crystal & symmetry & lab value & functional & remark & E_f [eV/atom] \\
\hline
SbB2NAs2 & Imm2 & - & HSE & doubtful: it includes the strain energy of another functional's geometry & 0.21 \\
Pb4MnSe2Te3 & I4mm & - & PET-OMat-S (machine-learned potential) & not the ground state & -0.36 \\
ZrMo2Se4Te2 & Cm & - & r2SCAN+rVV10 & - & -0.74 \\
Li4SrCS & P-6m2 & - & r²SCAN & - & -0.26 \\
barium indium phosphide (BaIn4P2) & C2/m & - & r²SCAN & - & -0.34 \\
La2Ga4Si4ON & P4/mmm & - & r²SCAN & - & -0.53 \\
potassium zinc sulfide (K2ZnS2) & Ibam & - & HSE & doubtful: it includes the strain energy of another functional's geometry & -1.16 \\
MgCoGe & P4/nmm & - & GGA-PBEsol & - & -0.33 \\
HfTiTe4 & P2/c & - & r2SCAN+D3(BJ) & - & -0.90 \\
thallium gold cadmium sulfide (TlAuCdS2) & P2/c & - & GGA-PBEsol & - & -0.33 \\
Ca-Tl-Sn compound Ca5Tl4Sn & P4/mmm & - & r²SCAN & - & -0.55 \\
vanadium chromium arsenide (VCrAs2) & Pmc2_1 & - & r²SCAN & - & -0.30 \\
Gd2Fe2O3Se2 & I4/mmm & - & r²SCAN & - & -2.20 \\
Ge3Sn4 & P-3m1 & - & PET-OMAD-S (machine-learned potential) & - & 0.11 \\
calcium zirconium oxide (CaZrO3) & R-3c & CaZrO3 (Pnma): formation enthalpy = -1767 kJ/mol (298 K, Kubaschewski's thermochemical tables) & RPA@r2SCAN & - & -3.54 \\
Pb6SSe2Te3 & C2/m & - & LDA & doubtful: it includes the strain energy of another functional's geometry & -0.42 \\
rubidium sodium molybdenum fluoride (RbNaMoF6) & P312 & - & WC & doubtful: it includes the strain energy of another functional's geometry & -2.65 \\
tantalum oxide (Ta4O5) & I4/m & - & GGA-PBEsol & - & -1.83 \\
Ca2Au5Al2 & P4/mmm & - & HSE & doubtful: it includes the strain energy of another functional's geometry & -0.57 \\
Mo-Ru-Al compound Mo4Ru5Al & P4/mmm & - & GGA-PBEsol & - & -0.07 \\
wurtzite CdS & - & formation enthalpy = -161.9 kJ/mol (single crystal, 298 K) & HSE & - & -0.75 \\
Rh-Ni-Pd-Zn compound Rh4NiPdZn6 & I4/mmm & - & r²SCAN & - & -0.43 \\
K2NiF4 & I4/mmm & - & RPA@r2SCAN & not the ground state & -2.67 \\
Ta-Nb-Ni-Al compound TaNb2Ni2Al7 & Cm & - & PET-OMat-S (machine-learned potential) & - & -0.30 \\
ScAuSnS4 & Imma & - & HSE & - & -0.92 \\
hafnium tungsten titanium carbide (HfWTi3C5) & R3m & - & PET-MAD-S 1.6 (machine-learned potential) & - & -0.85 \\
Ge5S2SeTe2 & R-3m & - & BLYP & doubtful: it includes the strain energy of another functional's geometry & -0.07 \\
TaV3Ir2Co4 & Pmn21 & - & r²SCAN & - & -0.22 \\
Zr-Pt-Ag compound ZrPt6Ag & Amm2 & - & r²SCAN & - & -0.58 \\
Ga5Al2P3Sb4 & R3m & - & LDA & doubtful: it includes the strain energy of another functional's geometry & -0.20 \\
zirconium vanadium niobium antimonide (ZrVNbSb) & I4/mmm & - & r²SCAN & - & -0.19 \\
potassium zinc arsenide (KZn4As3) & P4/mmm & - & r²SCAN & - & -0.39 \\